Simulation summary

Compound & Space group & System & experiment & Method & Remark & Result \\
\hline
rhombohedral Al$_{2}$NP & R3m & (11-20) surface, 3.4 Å thick layer & - & PET-OMat-S+D3(BJ) (machine-learned potential) & - & surface energy γ 0.71 J/m2 \\
akimotoite (magnesium metasilicate) & - & - & - & GGA-PBE & - & highest zone-center phonon frequency of the computed cell 758.6 cm-1 \\
Mo$_{3}$S$_{5}$Se & - & nanosheet & - & GGA-PBE & doubtful & CBM depth below vacuum 4.34 eV \\
orthorhombic NiSb$_{2}$ (nickel diantimonide) & Pnnm & (010) surface, 6.3 Å thick layer & - & GGA-PBEsol & - & surface energy γ 1.08 J/m2 \\
monoclinic STe$_{3}$W$_{2}$ & Cm & nanosheet, number of layers: 1 & - & rev-vdW-DF2 & - & heat of formation -0.19 eV atom⁻¹ \\
orthorhombic MgO$_{2}$Zn & Pmc2$_{1}$ & - & - & SevenNet-l3i5 (machine-learned potential) & - & heat of formation -2.04 eV atom⁻¹ \\
monoclinic S$_{4}$SnZr & C2/m & nanosheet, 2 monolayers & - & LDA & - & DOS near E$_{F}$ (about ±0.2 eV) 0.129 states/eV per atom \\
orthorhombic AlGaInP$_{3}$ & C222$_{1}$ & (110) surface, 10.6 Å thick layer & - & GGA-PBEsol & - & average nearest-neighbor distance ⟨d$_{NN}$⟩ 2.369 Å; slab thickness d between the centres of the outermost atoms 9.942 Å; minimum atomic pair distance r$_{min}$ 2.291 Å \\
monoclinic Br$_{4}$CaCd & P2/m & - & - & LDA & - & computed bandgap 2.79 eV \\
tetragonal In$_{3}$ScTe$_{4}$ & I-42m & - & - & HSE06 & doubtful: the step to a band edge, which was taken from another method's bands, may not hold here & computed direct gap E$_{g}$,dir 0.447 eV \\
monoclinic MgO$_{2}$Sn & P2$_{1}$/m & (010) surface, 3.5 Å thick layer & - & GGA-PBEsol & - & average nearest-neighbor distance ⟨d$_{NN}$⟩ 2.003 Å; slab thickness d between the centres of the outermost atoms 1.825 Å; minimum atomic pair distance r$_{min}$ 1.961 Å \\
diamond cubic silicon & - & (111) surface, H-capped slab of thickness 12.6 Å & - & r²SCAN & - & valence band maximum below the vacuum level 4.93 eV \\
FeTi2S4 & C2/m & - & - & MACE-MPA-0 (machine-learned potential) & - & cell volume per atom 15.8 A^3/atom \\
orthorhombic Al$_{2}$Ti & Cmmm & neutral titanium vacancy (VTi), 36-atom host supercell & - & GGA-PBE & - & average nearest-neighbor outward relaxation at the defect site -0.034 Å; largest host-atom relaxation distance 0.119 Å \\
hexagonal In$_{2}$SSe & P6$_{3}$mc & phosphorus at the sulfur position (PS), 1-in-8 replacement & - & r2SCAN+D3(BJ) & - & lattice parameter a 3.971 Å; unit-cell edge length c 16.49 Å; ⟨d⟩ from the doped site to its 3 NNs 2.508 Å; per-atom volume change ΔV/V$_{0}$ -0.067 % \\
A15 trivanadium silicide & - & - & - & r²SCAN & doubtful: the average over energy may be far from the value at the Fermi level itself, and can even change the other way & DOS near E$_{F}$ (about ±0.4 eV) 1.101 states/eV per atom \\
orthorhombic AgAsCdO$_{4}$ & Cmcm & - & - & LDA & - & highest zone-center phonon frequency of the computed cell 797.4 cm-1 \\
hexagonal GePd$_{2}$ & - & (10-10) surface, 17.4 Å thick layer & - & GGA-PBEsol & - & workfunction 4.79 eV \\
bcc molybdenum & - & - & volume 15.59 Å³/atom (diffraction) & r²SCAN & - & cell volume per atom 15.6 A^3/atom \\
BaTe (barium telluride) & - & (110) surface slab, ~10 Å thick, outermost Ba replaced by Cd & - & WC & - & valence band maximum below the vacuum level 5.69 eV \\
tetragonal Al$_{4}$CoCu & P4/mmm & neutral cobalt antisite on the aluminum site (CoAl), 24-atom host supercell, chemical potentials taken from the elemental phases & - & GGA-PBEsol & - & defect formation enthalpy ΔH$_{f}$ 0.22 eV \\
WMoS2Se2 & P-6m2 & under +1.5% of biaxial strain in the (0001) plane (on the ordered crystal's own axes) & - & PBE+D3(BJ) & - & lattice parameter a 3.262 Å; unit-cell edge length c 12.35 Å \\
scheelite zirconium germanate & - & (001) surface, 7.9 Å thick layer & - & PBE+rVV10L & - & CBM depth below vacuum 3.70 eV \\
CoAl7 & P-1 & - & - & GGA-PBE & - & DOS near E$_{F}$ (about ±0.4 eV) 0.450 states/eV per atom \\
rhombohedral GeSb$_{2}$Se$_{2}$Te$_{2}$ & R3m & nanosheet, number of layers: 1 & - & rVV10 & doubtful & valence band maximum below the vacuum level 5.97 eV \\
tetragonal GeO$_{4}$Sn & P-42$_{1}$m & (001) surface, 12.2 Å thick layer & - & PBE+D3(BJ) & - & valence band maximum below the vacuum level 6.00 eV \\
tetragonal O$_{8}$TiZr$_{3}$ & I-42m & neutral titanium interstitial (Ti$_{i}$), 24-atom host supercell, chemical potentials taken from the elemental phases & - & GGA-PBE & doubtful: it includes the strain energy of another functional's geometry & defect formation enthalpy ΔH$_{f}$ 1.58 eV \\
Ti3Ag & Pm-3m & (111) surface, 9.3 Å film & - & GGA-PBEsol & - & average nearest-neighbor distance ⟨d$_{NN}$⟩ 2.792 Å; slab thickness d between the centres of the outermost atoms 7.008 Å; minimum atomic pair distance r$_{min}$ 2.779 Å \\
rhombohedral GaInS$_{3}$ & R3c & - & GaInS3 (P61): band gap 2.73 eV (imaging spectroscopic ellipsometry) & r2SCAN+D3(BJ) & - & computed direct gap E$_{g}$,dir 1.103 eV \\
orthorhombic CNNbTa & Pmm2 & lead at the niobium position (PbNb), 1-in-8 replacement & - & GGA-PBE & - & substitution energy 5.36 eV \\
tetragonal CuLaOSb & P4/nmm & (101) surface, 7.6 Å thick layer & - & SevenNet-0 (machine-learned potential) & - & surface energy γ 0.44 J/m2 \\
Td-tungsten ditelluride & - & nanosheet, 3 monolayers & - & r2SCAN+rVV10 & - & DOS near E$_{F}$ (about ±0.2 eV) 0.168 states/eV per atom \\